Computed values

Formula, Symmetry, System, measured, Method, Remark, Result
Mg2NiSi, "P63/mmc, #194", "(11-20) surface, 4.1 Å slab", -, r²SCAN, -, vacuum work function 3.82 eV
Ti2PtNi2, "P4/mbm, #127", "(100) surface, 10.1 Å slab", -, LDA, -, vacuum work function 3.77 eV
CrCo4, "C2/m, #12", "neutral Cr(Co), 30 atoms per supercell", -, r²SCAN, "doubtful: the cells may be in different spin or electronic states, so their differences needn't come from the stated change", average nearest-neighbor outward relaxation at the defect site 0.029 Å; maximum change in position of a host atom 0.054 Å
KAgRuF6, "P312, #149", -, -, mBEEF, doubtful: the cell's symmetry or starting geometry may have kept it from a lower structure, calculated largest eigenvalue gap in the neighborhood of the Fermi level 1.766 eV; calculated HOMO-LUMO gap 0.000 eV
CsRb4I5, Immm, -, -, PBEsol, -, average volume per atom 50.0 Å³/atom
Fe2Ir5Rh5, "P-1, #2", "neutral Vac(Ir) (next to 3 Fe, 3 Ir and 6 Rh), vs. pure elements, 36 atoms/cell", -, PBEsol, not the ground state, defect formation energy 2.01 eV
Ag2Te3, "Immm, #71", -, -, PET-OMAD-S (machine-learned potential), -, ΔHf 0.08 eV per atom
wolframite-type MgMoO4, -, "(110) surface, 3.6 Å slab", -, HISS, -, electron affinity 2.71 eV
Pb2SnSTe2, "P3m1, #156", "(11-20) surface, 6.6 Å slab", -, HSE06, -, mean nearest-neighbor separation 2.791 Å; geometric slab thickness excluding atomic radii 4.658 Å; minimum atomic pair distance r_min 2.404 Å
Cu3TaSSe3, "R3m, #160", -, -, mBJ, -, me* 1.22 m_e
KHg2AlS4, "I222, #23", "(001) surface, 12.7 Å slab", -, HSEsol+SOC, doubtful: it includes the strain energy of another functional's geometry, surface energy γ 0.16 J/m²
TaWMo4Al2, "R-3m, #166", "(11-20) surface, 8.9 Å slab", -, r²SCAN, -, vacuum work function 4.62 eV
Hg5S2Se2Te, "I-4m2, #119", -, -, PET-MAD-S 1.6 (machine-learned potential), -, lowest ω_opt(Γ) (< 0 if imaginary) 14.94 cm-1
EuMg2Sb2, P-3m1, "Y substituting for Eu, 1 in 6", -, r²SCAN, -, electronic density of states near the Fermi level (within about 0.4 eV) 0.394 states/eV per atom; spin polarization near the Fermi level 71.65 %; total spin moment ms of the cell 35.47 Bohr magnetons; largest local spin magnetic moment μ_spin 6.942 Bohr magnetons
BaSrAl4S8, "C222, #21", -, -, PBEsol, -, bulk modulus K 38 GPa
CsCaMnCl6, "C2, #5", -, -, EV93, -, calculated largest eigenvalue gap in the neighborhood of the Fermi level 1.165 eV; calculated HOMO-LUMO gap 0.625 eV
ordered CdS0.75Te0.25, "Pm, #6", "neutral S(Te), 32 atoms per supercell", -, r²SCAN, -, average nearest-neighbor outward relaxation at the defect site -0.224 Å; maximum change in position of a host atom 0.236 Å
Ag2Zn3Al2, "C2/m, #12", "neutral Vac(Zn) (next to 4 Ag, 3 Al and 5 Zn), vs. pure elements, 28 atoms/cell", -, HSE06, doubtful: it includes the strain energy of another functional's geometry, defect formation energy 0.36 eV
SrLa5In6, Immm, -, -, PBEsol, -, ΔHf -0.51 eV per atom
Sn2SeS, Pm, -, -, RPA@r2SCAN, doubtful: it includes the strain energy of another functional's geometry, alloy formation enthalpy from the Cmcm parent compounds SnSe and SnS 3.283 meV/atom
MoIrSi, Pnma, "As substituting for Si, 1 in 8", -, OFR2, -, electronic density of states near the Fermi level (within about 0.4 eV) 0.691 states/eV per atom
MgCdTe2, Pmn21, "neutral Mg-on-Cd antisite, 32-atom cell, from the pure elements", -, HSE06, doubtful: it includes the strain energy of another functional's geometry, defect formation energy -0.89 eV
BiF3, "Pnma, #62", -, "BiF3 (Fm-3m): volume = 12.10 Å³/atom (295 K, diffraction)", r²SCAN, -, average volume per atom 13.9 Å³/atom
WMo2Ru3, "P-6m2, #187", "(11-20) surface, 8.2 Å slab", -, LDA, -, electronic density of states near the Fermi level (within about 0.2 eV) 0.933 states/eV per atom